{"compound": "hexagonal PtGa", "space_group": "P6_3/mmc", "method": "the RPA on formation and cohesion (on r2SCAN's orbitals)", "RPA-calculated E_form [eV/atom]": -0.68, "atomisation energy per atom within the random phase approximation (RPA) [eV/atom]": 4.83, "measured": "PtGa (P213): formation enthalpy = -114.6 kJ/mol (298 K, direct synthesis calorimetry)"}
{"compound": "orthorhombic Y2Ru2Sn", "space_group": "Immm", "system": "(112) surface plane", "method": "r2SCAN", "γ_surf [J m-2]": 1.24}
{"compound": "monoclinic Pb11In6SnTe12I6", "space_group": "P2", "system": "(001) surface plane", "method": "r2SCAN+rVV10", "γ_surf [J m-2]": 0.27}
{"compound": "hexagonal RbIrO3", "space_group": "P6_3/mmc", "method": "r2SCAN", "maximum local moment m_max [Bohr magnetons]": 0.50, "saturation magnetic polarisation J_s [T]": 0.00}
{"compound": "orthorhombic SnWO4", "space_group": "Pnna", "method": "HSE06", "calculated band gap [eV]": 2.11, "measured": "band gap = 1.7 eV (α, approximate)"}
{"compound": "rock salt BaO", "method": "the study of doping limits (r2SCAN, against HSE06's band edges)", "Fermi-level limit for hole doping, measured upward from the top of the valence band [eV]": 0.30, "E_C − E_F at the n-type doping limit [eV]": -0.73}
{"compound": "Ca15Eu(O2)16", "space_group": "I4/mmm", "method": "r2SCAN", "remark": "the magnetic order is undecided", "magnetization M [μB per atom]": 0.15}
{"compound": "cubic AlN", "space_group": "F-43m", "system": "(110) surface plane", "method": "r2SCAN", "ionization potential [eV]": 5.82, "measured": "AlN (P63mc): ionisation energy = 9.5 eV (air-exposed epitaxial film, unchanged after sputter and anneal, synchrotron ARUPS)"}